{"compound": "trigonal Co3Si2O5(OH)4", "space_group": "P31m", "system": "double counting: following, kelvin: 600", "method": "PBEsol+DMFT at 600 K, paramagnetic", "PM-phase electronic gap within DMFT [eV]": 4.0, "largest PM-state long-lived site magnetic moment along one axis calculated with DMFT [μ_B]": 2.9, "highest DMFT-calculated instantaneous local moment along the quantization axis [μ_B]": 2.90}
{"compound": "O3-type potassium chromite", "system": "double counting: following, kelvin: 600", "method": "PBEsol+DMFT at 600 K, paramagnetic", "PM-phase electronic gap within DMFT [eV]": 2.9, "largest PM-state long-lived site magnetic moment along one axis calculated with DMFT [μ_B]": 2.9, "highest DMFT-calculated instantaneous local moment along the quantization axis [μ_B]": 3.08}
{"compound": "monoclinic Ca2FeO4", "space_group": "P2_1/c", "system": "double counting: following, kelvin: 600", "method": "PBEsol+DMFT at 600 K, paramagnetic", "PM-phase electronic gap within DMFT [eV]": 0.0, "largest PM-state long-lived site magnetic moment along one axis calculated with DMFT [μ_B]": 3.7, "highest DMFT-calculated instantaneous local moment along the quantization axis [μ_B]": 3.88}
{"compound": "monoclinic AgMnO2", "space_group": "C2/m", "system": "double counting: following, kelvin: 600", "method": "PBEsol+DMFT at 600 K, paramagnetic", "PM-phase electronic gap within DMFT [eV]": 1.6, "largest PM-state long-lived site magnetic moment along one axis calculated with DMFT [μ_B]": 3.9, "highest DMFT-calculated instantaneous local moment along the quantization axis [μ_B]": 3.98, "experimental value": "AgMnO2 (C2/m): band gap 1.43 eV (powder, indirect optical transition)"}
{"compound": "tetragonal BeCoCl4", "space_group": "I-4", "system": "double counting: following, kelvin: 600", "method": "PBEsol+DMFT at 600 K, paramagnetic", "PM-phase electronic gap within DMFT [eV]": 4.7, "largest PM-state long-lived site magnetic moment along one axis calculated with DMFT [μ_B]": 2.9, "highest DMFT-calculated instantaneous local moment along the quantization axis [μ_B]": 2.90}
{"compound": "rhombohedral Mn2O3 (manganese(III) oxide)", "space_group": "R-3", "system": "double counting: following, kelvin: 600", "method": "PBEsol+DMFT at 600 K, paramagnetic", "remark": "probably too wide", "PM-phase electronic gap within DMFT [eV]": 2.7, "experimental value": "Mn2O3 (ζ, perovskite, P-1): band gap 0.45 eV (direct)"}
{"compound": "trigonal BaMnO2", "space_group": "P3_121", "system": "double counting: following, kelvin: 600", "method": "PBEsol+DMFT at 600 K, paramagnetic", "PM-phase electronic gap within DMFT [eV]": 2.6, "largest PM-state long-lived site magnetic moment along one axis calculated with DMFT [μ_B]": 4.7, "highest DMFT-calculated instantaneous local moment along the quantization axis [μ_B]": 4.77}
{"compound": "rhombohedral CrVO3", "space_group": "R-3", "system": "double counting: following, kelvin: 600", "method": "PBEsol+DMFT at 600 K, paramagnetic", "PM-phase electronic gap within DMFT [eV]": 0.9, "largest PM-state long-lived site magnetic moment along one axis calculated with DMFT [μ_B]": 2.9}
{"compound": "monoclinic CoB2O4 (cobalt metaborate)", "space_group": "C2/c", "system": "double counting: following, kelvin: 600", "method": "PBEsol+DMFT at 600 K, paramagnetic", "PM-phase electronic gap within DMFT [eV]": 5.7, "largest PM-state long-lived site magnetic moment along one axis calculated with DMFT [μ_B]": 2.9, "highest DMFT-calculated instantaneous local moment along the quantization axis [μ_B]": 2.91}
{"compound": "trigonal Ca2FeTeCl4", "space_group": "P-3m1", "system": "double counting: following, kelvin: 600", "method": "PBEsol+DMFT at 600 K, paramagnetic", "PM-phase electronic gap within DMFT [eV]": 0.0, "largest PM-state long-lived site magnetic moment along one axis calculated with DMFT [μ_B]": 3.5, "highest DMFT-calculated instantaneous local moment along the quantization axis [μ_B]": 3.59}
{"compound": "monoclinic CaFeO3 (calcium ferrate(IV))", "space_group": "P2_1/m", "system": "double counting: following, kelvin: 600", "method": "PBEsol+DMFT at 600 K, paramagnetic", "PM-phase electronic gap within DMFT [eV]": 0.5, "largest PM-state long-lived site magnetic moment along one axis calculated with DMFT [μ_B]": 3.8, "highest DMFT-calculated instantaneous local moment along the quantization axis [μ_B]": 3.95}
{"compound": "rhombohedral chromium(III) chloride", "space_group": "R-3", "system": "double counting: following, kelvin: 600", "method": "PBEsol+DMFT at 600 K, paramagnetic", "PM-phase electronic gap within DMFT [eV]": 1.8, "largest PM-state long-lived site magnetic moment along one axis calculated with DMFT [μ_B]": 3.0, "highest DMFT-calculated instantaneous local moment along the quantization axis [μ_B]": 3.21, "experimental value": "CrCl3 (R-3): optical gap 1.76 eV (single crystal, low-temperature absorbance)"}